crystal; space group; system; experimental value; theory; remark; theoretical band gap [eV]
In3Ga3AlAs7; R3m; -; -; PBE+D3(BJ); -; 0.00
HgCd5Se2Te4; P3m1; -; -; HSE06; -; 0.66
SiC7; P-43m; +2.4% biaxial strain parallel to (001), zero out-of-plane strain; -; HSE06; -; 3.28
Hf3NiSi4; Pm; under biaxial strain of +2.25% in the (010) plane; -; PBEsol; -; 0.00
PbCdSe2; R-3m; +3% biaxial strain in the (0001) plane, other dimensions held; -; r2SCAN; -; 0.69
TaZr2N3; I4/mmm; -; -; r2SCAN; -; 0.00
WMoO6; P4mm; +1.5% biaxial strain parallel to (001), zero out-of-plane strain; -; HSE06@PBE; -; 1.74
Pt4S4SeTe3; R3m; on the lattice of Sn4S4SeTe3; -; PBE; -; 0.68
SiGe; C2/m; under biaxial strain of -1.5% in the (100) plane; Si0.5Ge0.5 (alloy, amorphous): optical gap = 1.43 eV (film, hydrogenated a-Si,Ge:H, about 50 at.% Ge, magnetron sputtered, Tauc plot); PBEsol; -; 0.20
GaAlAs2; P3m1; -; -; HSE06@PBE; -; 1.63
Pb7Bi4Se13; C2/m; -0.5% uniaxial strain parallel to [100]; unstrained Pb7Bi4Se13 (C2/m): band gap = 0.23 eV (diffuse reflectance); PBEsol; -; 0.40
CaCdF4; R-3m; -; -; HSE06@PBE; -; 6.27
rock-salt MgSe; Fm-3m; -; MgSe (zinc blende, F-43m): band gap = 4.05 eV (300 K); GW (G₀W₀@PBE); -; 2.96
SnSi2C3; P3m1; -; -; GW (G₀W₀@PBE); -; 1.27
wurtzite GaAs; P63mc; -; GaAs (phase not stated): band gap = 1.42 eV (crystalline material); PBE0@PBE; -; 1.90
scandium orthoniobate; P-4m2; at 4 GPa; ScNbO4 (monoclinic wolframite-type, P2/c) at ambient pressure: band gap = 4.8 eV (powder, UV-vis diffuse reflectance); GW (G₀W₀@PBE); -; 3.00
Ruddlesden-Popper dibarium stannate; -; under biaxial strain of -3% in the (110) plane; -; LDA; -; 2.95
Zr3Si3N8; R3; -; -; HSE06@PBE; -; 3.81
Pd3Ni3Zn2N2; P4mm; -; -; AM05; -; 0.00
In2TeSe; Cm; -; -; B3LYP; -; 0.92
SiGe11; P3m1; -0.75% uniaxial strain parallel to [11-20]; -; PBE; -; 0.00
Zr2Se3Te; -; ultrathin sheet, cell parameters taken from Mo2Se3Te; -; PBE; -; 0.00
Sn5Cd3O8; P4mm; on the lattice of Sn5Zn3O8; -; LDA+U; -; 0.00
KScO2; R-3m; under biaxial strain of +0.8% in the (0001) plane; -; r2SCAN; -; 4.15
body-centered cubic columbium; -; at 6 GPa; Nb (Im-3m) at ambient pressure: band gap = 0 eV (a metal, no gap); PBEsol; -; 0.00
PdPtTe2; Pmmm; -1.5% uniaxial strain parallel to [001]; -; SCAN; -; 0.00
ZnGeTi2O6; R3; under biaxial strain of -3% in the (0001) plane; -; mBJ; -; 1.38
PbSiN2; P3m1; under biaxial strain of -0.5% in the (0001) plane; -; HSE06@PBE; -; 1.37
gamma-tungstic oxide; -; -; band gap = 2.6 eV (bulk); BLYP; doubtful; 1.11
TaMo3S5Se3; P3m1; +3% biaxial strain parallel to (0001), zero out-of-plane strain; -; rev-vdW-DF2; -; 0.00
Hf2ZrN2; R-3m; under biaxial strain of +2.4% in the (10-10) plane; -; PBE; -; 0.00
InAlP2; P-4m2; +1.6% biaxial strain parallel to (001), zero out-of-plane strain; Al0.5In0.5P (alloy, F-43m): smallest direct gap = 2.61 eV (film, 6e+17 carriers per cm³, p-type cladding layer in laser structure, photoreflectance); GW (G₀W₀@PBE); -; 2.05